Calculated properties

LDA run on SnF4 (I4/mmm), nanosheet, 3 layers finished: electron affinity χ = 7.5 eV
r²SCAN run on Ga2AlAs3 (Imm2), (010) surface, 18.1 Å film finished: electron affinity χ = 4.2 eV
PBE run on ordered Zr0.5Ti0.5O2 (C2/m), (001) slab, 14.5 Å film finished: electron affinity χ = 4.0 eV
rev-vdW-DF2 run on WMoTe4 (Pmma), sheet, 1 layer finished: electron affinity χ = 3.9 eV
PBE+D3(BJ) run on InGa3Se4 (P21/m), sheet, 3 layers (remark: doubtful) finished: electron affinity χ = 4.2 eV
PBEsol run on zinc-blende CdTe (F-43m), (110) slab, 4.6 Å film finished: electron affinity χ = 3.4 eV [experiment: CdTe (zinc blende, F-43m): electron affinity = 4.28 eV (300 K)]
r²SCAN+rVV10 run on B2O3 (R-3c), nanosheet, 1 layer finished: electron affinity χ = 1.2 eV
PBEsol run on Nb2O5 (Pmmn), (010) slab, 6.4 Å film finished: electron affinity χ = 4.0 eV [experiment: Nb2O5 (phase not stated): electron affinity = 4.25 eV]
LDA run on α-cristobalite SiO2 (P4_12_12), (001) slab, 5.2 Å film finished: electron affinity χ = 4.5 eV [experiment: SiO2 (amorphous): electron affinity = 0.9 eV (300 K, approximate)]
PBE+D3(BJ) run on LiGaS2 (Pna21), (100) surface, 9.8 Å film finished: electron affinity χ = 3.6 eV
revTPSS run on β-InSe (P63/mmc), sheet, 1 layer finished: electron affinity χ = 4.3 eV [experiment: InSe (layered, R3m): electron affinity = 4.45 eV (few layers)]
HSE06@PBE run on Na3AlGeSe (Ima2), (010) slab, 20.6 Å film finished: electron affinity χ = 1.9 eV
rev-vdW-DF2 run on ordered Sn0.5Ge0.5S0.5Se0.5 (Pmc2_1), nanosheet, 2 layers (remark: doubtful) finished: electron affinity χ = 4.2 eV
PBE run on WSSe (P-3m1), sheet, 1 layer (remark: doubtful) finished: electron affinity χ = 3.9 eV
PBEsol run on LaCN2Cl (P21/m), (010) surface, 8.0 Å film finished: electron affinity χ = 2.3 eV
LDA run on GeSe, nanosheet finished: electron affinity χ = 3.5 eV